Calculated properties

Mg2H2GeO5 in Imm2, orthorhombic by DFT (PBEsol) → volume 12.3 Å³/atom
CoNi4Si10 in Immm, +1% biaxial strain in the (010) plane by PET-OMat-S (machine-learned potential) → volume 13.2 Å³/atom
YLuAl2O6 in P-3m1, trigonal, ε_[0001] = +2.4%, uniaxial by DFT (PBEsol) → volume 11.6 Å³/atom
W2CuAl5 in P4/mmm, tetragonal, biaxially strained by -0.8% in the (110) plane by EAM (force field) → energy relative to the unstrained cell 1.355 meV/atom, mean in-plane stress, positive in tension -1.689 GPa
Ga3Te2Se, nanosheet, biaxially strained in plane by +4.5% by DFT-LDA → calculated band gap 1.10 eV
Sc4Ga3BN8 in Pm, monoclinic, under 1.5 GPa pressure by HSE06 hybrid DFT → calculated smallest direct gap 3.340 eV
SrLaCuO4 in I4mm by PW91+U → density of states within about 0.2 eV of the Fermi level 0.248 states/eV per atom
AuBiTe2 in P3m1, trigonal by DFT (PBEsol) → formation energy 0.06 eV/atom
GeF2 (germanium(II) fluoride) in P212121, orthorhombic by HSE06@PBE → calculated band gap 5.17 eV
HfZrGe2O8 in I-4m2, tetragonal by r²SCAN+rVV10 → volume 11.7 Å³/atom
YTaBr2Cl6 in P1, triclinic, ε_[001] = +0.5%, uniaxial by DFT (PBE) (remark: doubtful) → hole mass (harmonic mean over directions) 2.407 m_e
NiSc in Pm-3m, -3% biaxial strain in the (001) plane by DFT (PBEsol) → mean Fermi velocity 6.024 10⁵ m/s, mean in-plane stress, positive in tension -6.389 GPa
NbWSi4 in C2/m by PET-MAD-S 1.6 (machine-learned potential) → volume 13.9 Å³/atom
ZrMoN2 in C2/m, monoclinic, biaxially strained by +1.6% in the (001) plane by DFT (PBEsol) → longest distance from Mo to its first shell of neighbours 2.355 Å, strain normal to the (001) plane -1.089 %
ordered Ga0.125Al0.875P in Pm, monoclinic, ε_[010] = +1%, uniaxial by r2SCAN meta-GGA (remark: doubtful) → electron effective mass 0.32 m_e
NbS2 (niobium(IV) sulfide) in P42/mnm, tetragonal by DFT (PBEsol) → formation energy -0.95 eV/atom [measured: NbS2 (phase not stated): formation enthalpy = -356 kJ/mol (298.15 K)]
Sc2LuAlO6 in P-6m2, hexagonal, ε_[0001] = -3%, uniaxial by DFT (PBEsol) → volume 11.7 Å³/atom
Na2Au in I4/mcm, tetragonal by AM05 → density of states within about 0.2 eV of the Fermi level 0.292 states/eV per atom
CSn9 in I-4, tetragonal by SevenNet-l3i5 (machine-learned potential) → formation energy 0.28 eV/atom
Ta5MoC3N3 in P3m1, trigonal, ε_[11-20] = +2%, uniaxial by DFT (PBEsol) → lattice constant a 2.985 Å, lattice constant c 16.33 Å, density 14.04 g/cm³, mean distance to the nearest neighbour 2.177 Å, shortest distance from Ta to its first shell of neighbours 2.169 Å, longest distance from Ta to its first shell of neighbours 2.252 Å
Li4TaCo3O8 in R-3m, rhombohedral, ε_[0001] = -4.5%, uniaxial by DFT (PBEsol) → volume 8.7 Å³/atom
antifluorite dicopper selenide in Fm-3m, cubic by PBE+D4 → elastic constant C11 95.60 GPa, elastic constant C12 97.73 GPa, elastic constant C44 2.91 GPa
Cs2PdC2 in P-3m1 by DFT (PBEsol) → density 4.639 g/cm³, mean distance to the nearest neighbour 2.216 Å, lattice constant a 5.589 Å, lattice constant c 5.243 Å, mean distance from the Cs site to its 3 nearest neighbours 3.274 Å [measured: a = 5.624 Å (X-ray powder diffraction)]
B2 RuHf by DFT (PBEsol) → bulk modulus 214 GPa